First-principles data

crystal	space group	theory	remark	volume [Å³ per atom]	experimental value
SnSiC2	P-4m2	LAK	-	13	-
Fe4 Ni1	I4/m	MACE-MPA-0 (machine-learned potential)	-	12	-
Ni1 Pd1	R3̄m	PBEsol	-	13	-
Li2 Na1 S3	Amm2	PBEsol	-	18	-
Cd5 S2 Se2 Te1	Imm2	PBEsol	-	28	-
H1 Ta1 V1	Cm	PET-OMat-S (machine-learned potential)	-	11	-
MoWO6	P4mm	CHGNet 0.3.0 (machine-learned potential)	-	15	-
As1 In2 Sb1	I4̄2d	PET-MAD-S 1.6 (machine-learned potential)	-	25	-
Al4 Co1 Ni1	I422	EAM (force field)	doubtful: it relaxed to a cell whose proportions differ from the given one's by over 8%	16	-
MgCdAlIn3S8	R3m	PBE	-	22	-
Al1 Bi1 La2 O6	R3̄	AM05	-	14	-
In3GaTe4	I-42m	r²SCAN	-	32	-
matlockite-type CaFCl	-	WC	-	17	volume 17.23 Å³/atom (diffraction)
O6 Si1 Sn1 Zn2	R3	PBE	-	10	-
Hg1 Mg5 S1 Te5	Cm	PBEsol	-	31	-
InTe (indium monotelluride)	C2/m	PBEsol	-	30	InTe (Fm-3m): volume 29.22 Å³/atom (diffraction)